Computed values

With PBEsol+DMFT, we obtain for a sheet of VSn4Se10 [C2/m] (2 layers) a highest instantaneous on-site magnetic moment of the d electrons of 1.965 μB.
With r2SCAN+SOC, we obtain for a (10-10)-oriented surface of Ba2Al [P-62m] (22.7-Å-thick slab) a calculated band-gap energy of 0.00 eV.
With HSE06, we obtain for a (11-20)-oriented surface of ordered Cd0.4Zn0.6Se [R3m] (6.1-Å-thick slab) an ionization potential (IP) of 6.25 eV.
With PBEsol, we obtain for substitutional niobium on the molybdenum site in Zr2MoRh [P4/mmm] (site fraction 1/8) a N(E) within ~0.4 eV of EF of 0.814 states/eV per atom.
With PBEsol, we obtain for ScCu3Ag2 [R3m] a heat of formation of -0.16 eV atom⁻¹.
With PBEsol, we obtain for ordered Rb2S0.5Se0.5 [R-3m] a conduction-band effective mass of 0.32 mₑ.
Calculations on substitutional aluminum on the indium site (next to 4 S) in ordered In3Se1.5S2.5 [R3m] (site fraction 1/12) with HSE06 yield a N(E) within ~0.4 eV of EF of 0.185 states/eV per atom.
With LDA, we obtain for Mo a N(E) within ~0.4 eV of EF of 0.697 states/eV per atom.
Calculations on a neutral vacancy on the iodine sublattice (site 1 of 3) in CuI3 [P-1] (Cu-rich limit, 32-atom supercell) with PBEsol yield an E_form of 0.37 eV.
With PBEsol, we obtain for Y5S6 [C2/m] a cell volume per atom of 22.0 A^3/atom.
Calculations on a neutral vacancy on the cesium sublattice (8-fold site) in Cs3NbO8 [I-42m] (pure-element reservoirs, 24-atom supercell) with PBEsol yield an E_form of 3.68 eV.
With HSE06, we obtain for a (010)-oriented surface of Nb11Mo [Cmmm] (6.9-Å-thick slab) a N(E) within ~0.2 eV of EF of 0.978 states/eV per atom.
Calculations on W2IrRh5 [Amm2] with MS-B86bl yield a N(E) within ~0.4 eV of EF of 0.661 states/eV per atom.
Calculations on the (001) surface of LiO [Pnma] (9.2 Å film) with HSE06 yield a calculated band-gap energy of 3.97 eV. When bulk LiO (P63/mmc) is measured, the optical gap is 3.0 eV (powder, 295 K, UV/Vis diffuse reflectance).
Calculations on Rb2TeCl2Br4 [I4/m] with B1WC yield a calculated widest band gap in the vicinity of the Fermi level of 2.896 eV and a calculated energy gap between occupied and unoccupied states of 2.896 eV.
With r2SCAN, we obtain for substitutional gallium on the aluminum site (3-fold site) in RhAl3 [P63/mmc] (site fraction 1/24) a lattice constant a of 4.256 Å, a cell parameter along the c axis of 7.745 Å, a doped-site bond distance d_avg, averaged over the 3 nearest neighbours of 2.477 Å and a relative change in volume per atom of 0.045 %.